Calculated properties

Compound & Space group & Method & Remark & Magnetization M [μB per atom] & measured \\
\hline
Ba$_{24}$NiHf$_{5}$O$_{36}$ & P$\bar{3}$, no. 147 & DFT (r2SCAN) & - & 0.00 & - \\
Nd$_{4}$TiSn$_{3}$O$_{14}$ & R$\bar{3}$m, no. 166 & DFT (r2SCAN) & 4f moments left out & 0.00 & - \\
chalcopyrite AgGaS2 & I-42d & r2SCAN+rVV10 & - & 0.00 & - \\
Ba$_{3}$Ag$_{4}$Bi$_{4}$ & Immm, no. 71 & DFT (r2SCAN) & - & 0.00 & - \\
monoclinic Ag$_{2}$CO$_{3}$ & - & DFT (r2SCAN) & - & 0.00 & - \\
Mg2GaPN4 & Pmn21 & r2SCAN+rVV10 & - & 0.00 & - \\
SrPb$_{3}$S$_{4}$ & Cmmm, no. 65 & HSE06+D3 & - & 0.00 & - \\
FeZn & P4/mmm & DFT (r2SCAN) & - & 1.26 & - \\
double perovskite Ba$_{2}$ZnReO$_{6}$ & - & DFT (r2SCAN) & - & 0.10 & saturation moment per atom 0.024 μB (powder, 2 K, SQUID magnetometry) \\
Mo31O45(SeO3) & R3 & r2SCAN+U & the magnetic order is undecided & 0.05 & - \\
BaMnF$_{5}$ & P2$_{1}$2$_{1}$2$_{1}$, no. 19 & r2SCAN+rVV10 & the magnetic order is undecided & 0.57 & - \\
AgZnInTe$_{3}$ & Cm, no. 8 & r2SCAN+rVV10 & - & 0.00 & - \\
Pd8Ge3 & P-3 & DFT (r2SCAN) & - & 0.00 & - \\
Ag$_{16}$Mg$_{7}$CdO$_{32}$ & I$\bar{4}$, no. 82 & hybrid DFT (HSE06) & - & 0.00 & - \\
Ru$_{16}$GaSi$_{15}$ & Fm$\bar{3}$m, no. 225 & DFT (r2SCAN) & - & 0.00 & - \\
B-type Y$_{2}$O$_{3}$ & - & DFT (r2SCAN) & - & 0.00 & - \\